Simulation summary

Mo4Se3S5 (space group Cm), -1.2% biaxial strain in the (100) plane / PBE+D3(BJ) / hole mass (harmonic mean over directions) 0.882 m_e / energy relative to the unstrained cell 4.540 meV/atom / mean in-plane stress, positive in tension -3.216 GPa
trigonal ordered GaP₀.₅As₀.₅ (space group P3m1, trigonal), +3% equibiaxial strain in (0001), other strain components zero / GFN1-xTB (tight binding) / energy relative to the unstrained cell 18.72 meV/atom / mean in-plane stress, positive in tension 3.996 GPa
tetragonal Nb₂NiC₂ (space group P4/mbm, tetragonal) / PBE / largest spin moment on one atom 0.000 μB
hexagonal ordered NiP₀.₅As₀.₅ (space group P-6m2, hexagonal), (0001) biaxial strain, ε = +1% / BLYP / theoretical band gap 0.00 eV
MgCdGe2O4 (space group Pm) / PBEsol (remark: doubtful: it includes the strain energy of another functional's geometry) / energy of formation -1.39 eV/atom
TaRuC2 (space group P-6) / WC / energy of formation 0.37 eV/atom
cubic ordered K₀.₅Na₀.₅ZnF₃ (space group Fm-3m, cubic), uniaxially strained by +3% along [001] / LDA / theoretical smallest direct gap 3.158 eV
monoclinic SrAl₆HfO₁₂ (space group C2, monoclinic), (001) biaxial strain, ε = +1.5% / PBE / longest distance from O to its first shell of neighbours 1.858 Å / strain normal to the (001) plane -0.391 %
hexagonal CaPd₅ (space group P6/mmm, hexagonal), at the lattice parameters of SrPd₅ / PBE / density of states within about 0.2 eV of the Fermi level 0.865 states/eV per atom
rhombohedral Zr₅AsPTe₄ (space group R3m, rhombohedral) / PBE+D3(BJ) / density of states within about 0.4 eV of the Fermi level 0.329 states/eV per atom
trigonal SrCd₂Sb₂ (space group P-3m1, trigonal) / PBE / volume 31.4 Å³/atom; vs lab value: volume 30.04 Å³/atom (diffraction)
hexagonal EuPd₂Zn₂Al (space group P6/mmm, hexagonal) / PBE+U / volume 18.8 Å³/atom
α-stannous oxide / LDA / energy of formation -1.51 eV/atom; vs lab value: formation enthalpy -280.7 kJ/mol (298 K)
orthorhombic MnCoPtNi (space group Pmmm, orthorhombic) / SevenNet-l3i5 (machine-learned potential) / energy of formation -0.14 eV/atom
hexagonal NaSnN (space group P6₃mc, hexagonal), uniaxially strained by -2% along [0001] / revPBE / energy relative to the unstrained cell 2.111 meV/atom / uniaxial stress, positive in tension -1.651 GPa
orthorhombic WRuIrCo (space group Pmmm, orthorhombic), uniaxially strained by +0.75% along [100] / PBEsol (remark: without LO-TO splitting) / top optical phonon 220 cm-1
tetragonal Y₂Hf₂O₅Se₂ (space group I4/mmm, tetragonal), external pressure of 4 GPa / r2SCAN / mean electron mass 0.51 m_e
Ga2TeS (space group P-6m2), -1.5% biaxial strain in the (0001) plane / PBE+D3(BJ) / energy relative to the unstrained cell 4.048 meV/atom / mean in-plane stress, positive in tension -1.617 GPa
Y4Sc2InGaN8 (space group Cm), -3.6% biaxial strain in the (001) plane, other dimensions held / r2SCAN / mean electron mass 0.31 m_e
CrNbS2Se2 (space group P2/m), +1.2% uniaxial strain along [010] / rev-vdW-DF2 / longest distance from Se to its first shell of neighbours 2.602 Å / mean transverse strain -0.259 %
MoS₂ (molybdenum disulphide), atomically thin sheet, uniaxial ΔL/L0 = +1.5% along the in-plane direction orthogonal to a shortest lattice vector / HSE06 / electron affinity 4.36 eV
cubic TaWMoRu (space group F-43m, cubic) / PBEsol / volume 15.4 Å³/atom
TlAlSb2 (space group P-4m2), +1.5% shear strain between [100] and [001] / PBEsol (remark: without LO-TO splitting) / top optical phonon 290 cm-1
tetragonal NbSiAs (space group P4/nmm, tetragonal) / AM05 / density of states within about 0.2 eV of the Fermi level 0.197 states/eV per atom